DFT results

formula; symmetry; case; method; result; measured
zirconium titanium nitride ZrTiN2; R-3m; -; DFT-PBE; density of states within about 0.2 eV of the Fermi level 0.408 states/eV per atom; -
Ca-Pt-Zn compound Ca2PtZn; Amm2; -; DFT-PBEsol; "density of states within about 0.2 eV of the Fermi level 0.555 states/eV per atom; mean Fermi velocity 4.962 10⁵ m/s"; -
L12 Fe3Pt; -; -; DFT-PBE; "density of states within about 0.2 eV of the Fermi level 1.007 states/eV per atom; spin polarisation near the Fermi level -64.55 %; largest spin moment on one atom 2.682 μB"; ordered moment 2.7 μB (for Fe)
HfWTe8; P422; (110) surface, 14.0 Å film; DFT-PBE; density of states within about 0.2 eV of the Fermi level 0.347 states/eV per atom; -